- SrInPb (Pnma): PBE+D3(BJ) enthalpy of formation -0.4 eV/atom
- NbAlB$_{4}$ (Pmmm), (100) biaxial strain, ε = -1.2%: DFT-PBE V/N 9 Å^3/atom
- WMn (Pm$\bar{3}$m): DFT-PBEsol (remark: not the ground state) density of states N(E) averaged over approximately E$_{F}$ ± 0.2 eV 1.504 states/eV per atom, Fermi velocity averaged over the Fermi surface 2.886 10⁵ m/s, DOS spin polarization near E$_{F}$ 53.95 %, largest single-site spin moment (m$_{max}$) 0.625 μ_B, relative energy vs. the Cmmm polymorph -14.98 meV atom⁻¹
- NiAs-type VS (P63/mmc): DFT-PBE density of states N(E) averaged over approximately E$_{F}$ ± 0.4 eV 0.732 states/eV per atom
- Li$_{3}$AuO (Pm$\bar{3}$m): PW91 V/N 12 Å^3/atom
- MoCrO6 (Pm): PBE+D3(BJ) lowest zone-centre optic mode frequency (negative when imaginary) 69.87 cm⁻¹
- KLaNb2O6 (P4/mmm), +1.8% shear strain between [001] and [100]: r2SCAN+SOC density of states N(E) averaged over approximately E$_{F}$ ± 0.2 eV 0.287 states/eV per atom
- RuCoAl$_{2}$ (Fm$\bar{3}$m), uniaxial [111] strain of -0.8%: DFT-PBE lowest zone-centre optic mode frequency (negative when imaginary) 213.7 cm⁻¹
- 2H delafossite CuGaO$_{2}$: WC lowest zone-centre optic mode frequency (negative when imaginary) 45.41 cm⁻¹
- CaLa$_{2}$Co$_{2}$ (C2/c): DFT-PBE magnetic moment per atom 0.0 Bohr magnetons per atom
- CoNiSi$_{2}$ (P2$_{1}$), -3% axial strain along [100] at fixed cross-section: revPBE density of states N(E) averaged over approximately E$_{F}$ ± 0.2 eV 0.387 states/eV per atom
- TiIr3O8 (P2/m): SevenNet-0 (machine-learned potential) bulk modulus 241 GPa
- NbW$_{6}$ (C2/m), (001) biaxial strain, ε = +2%: GFN1-xTB (tight binding) strain energy E$_{s}$ 23.80 meV atom⁻¹, direction-averaged in-plane stress σ$_{ip}$ (positive for tension) 10.67 GPa
- MgHg$_{4}$SSe$_{4}$ (Imm2): PET-MAD-S 1.6+D3(BJ) (machine-learned potential) lowest zone-centre optic mode frequency (negative when imaginary) 18.92 cm⁻¹
- In$_{2}$GaSb$_{3}$ (Cc), under biaxial strain of +1% in the (010) plane, other dimensions fixed: DFT (LDA) calculated band gap E$_{g}$ 0.0 eV
- rock-salt CdTe (Fm-3m): DFT-PBEsol V/N 27 Å^3/atom [expt.: CdTe (F-43m): volume 34.01 Å³/atom (diffraction)]
- V$_{3}$Hf$_{2}$Ta$_{3}$C$_{8}$ (Pm), under biaxial strain of +3% in the (100) plane, other dimensions fixed: PET-OMAD-S (machine-learned potential) strain energy E$_{s}$ 37.44 meV atom⁻¹, direction-averaged in-plane stress σ$_{ip}$ (positive for tension) 17.73 GPa
- Li$_{2}$TaNbO$_{6}$ (R3), uniaxial [0001] strain of +1%: DFT-PBE calculated band gap E$_{g}$ 3.4 eV
- InAl2N3 (I-4m2), on the lattice of GaAl2N3: DFT-PBEsol average nearest-neighbor distance 1.879 Å, mean bond length between the In site and its 4 nearest neighbours 2.063 Å
- KAsO2 (Pbcm), +2% biaxial strain in the (100) plane: DFT-PBEsol (remark: without LO-TO splitting) ω$_{max}$(Γ) 822 cm⁻¹
- PtNiTe2 (P-3m1): PET-OMat-S (machine-learned potential) enthalpy of formation -0.2 eV/atom
- ordered Sn$_{1.5}$Ge$_{2.5}$C (Imm2): DFT-PBE calculated band gap E$_{g}$ 0.0 eV
- ordered PdGe$_{0.25}$Si$_{0.75}$ (Pm): SevenNet-l3i5 (machine-learned potential) bulk modulus 146 GPa
- Ga$_{2}$AlNAs$_{2}$ (P3m1): PET-MAD-S 1.6 (machine-learned potential) lowest zone-centre optic mode frequency (negative when imaginary) 59.17 cm⁻¹